Simulation summary

HSE predicts that a (001) thin film of FeRh₂Al₈ (ca. 11 Å thick, in the ordered crystal's own setting, outermost Al sites occupied by Ga) has a total magnetic moment per atom of 0.10 μB per atom.
rVV10 predicts that the neutral S vacancy (site 5 of 5) in Sn₂Pt₂S₅Se₃ [Pm] (24-atom supercell) has a theoretical HOMO-LUMO gap of 0.067 eV.
HSE gives Co-åkermanite (Ca₂CoSi₂O₇) a theoretical widest band gap in the vicinity of the Fermi level of 4.325 eV, a theoretical HOMO-LUMO gap of 4.325 eV and a max. atomic spin moment ms of 2.595 μB. In experiments on it, the ordered moment is 3.1 μB (melilite (averaged tetragonal structure), single crystal, for Co, 2 K, single-crystal neutron diffraction).
MS0 gives BaLaS2F [P4/nmm] (remark: doubtful: it includes the strain energy of another functional's geometry) a formation energy per atom of -2.82 eV per atom.